PtNiSi (P3m1) by GGA-PBE → electronic DOS in a window of about ±0.2 eV centered on the Fermi energy 0.394 states/eV per atom
gallium telluride, two-dimensional (2D) nanosheet by GGA-PBEsol → electron affinity (EA) 3.77 eV
RhNi5Cu2Al8 (Cmmm) by GGA-PBE (remark: doubtful: it includes the strain energy of another functional's geometry) → formation energy -0.58 eV/atom
CsK3 (Fm-3m) by SevenNet-l3i5 (machine-learned potential) (remark: without LO-TO splitting) → highest Γ-point phonon frequency 35 cm⁻¹
Zr2V3Pb4 (P6_3/mcm) by GGA-PBE → calculated k-mesh bandgap (can be wider than the actual bandgap, values under 0.1 eV given as 0) 0.00 eV
Cs2AgCoF6 (Fm-3m) by HSE → largest on-site spin moment 3.251 Bohr magnetons
TaNb2C3 (Immm), -3.6% (100) biaxial strain by GGA-PBE → a-axis length 3.247 angstrom, lattice constant b 4.319 angstrom, lattice parameter c 9.168 angstrom, density 10.40 g/cm³, mean distance to the closest neighbouring atom 2.160 angstrom, shortest bond length from Nb to its first coordination sphere 2.160 angstrom
silicon diselenide (Ibam), ε_[001] = -1.2%, uniaxial by HSE03 → calculated direct band gap 2.464 eV
Sc2ZnPb (P4/mmm), ε_[100] = +3%, uniaxial by GGA-PBEsol → lowest Γ-point phonon frequency excluding acoustic modes (imaginary reported as negative) 87.62 cm⁻¹
HfTa2Nb2C5 (R3m) by SevenNet-0 (machine-learned potential) → compression modulus 292 GPa
Sn15C (Amm2) by GGA-PBE → formation energy 0.20 eV/atom
m-hafnia, +1.2% (001) biaxial strain by GGA-PBEsol → volume per atom 11.4 Å³/atom [experiment: unstrained HfO2 (P21/c): volume 11.53 Å³/atom (diffraction)]
CuGaSeTe (P4/mmm) by GGA-PBE → a-axis length 3.874 angstrom, lattice parameter c 5.586 angstrom, density 6.731 g/cm³, mean distance to the closest neighbouring atom 2.739 angstrom
Cd2ZnCl6 (C2/m), +1.6% biaxial strain parallel to (010), zero out-of-plane strain by LDA → conduction-band effective mass 0.33 m₀
NaCl-type lanthanum phosphide, -1.5% (001) biaxial strain by GGA-PBE (remark: doubtful) → electronic DOS in a window of about ±0.2 eV centered on the Fermi energy 0.097 states/eV per atom
W3MoS2Se6 (Pm), +3% uniaxial deformation along [010], cell otherwise fixed by PBE+D3(BJ) → energy relative to the unstrained structure 10.12 meV per atom, axial stress under uniaxial loading (tensile positive) 5.516 GPa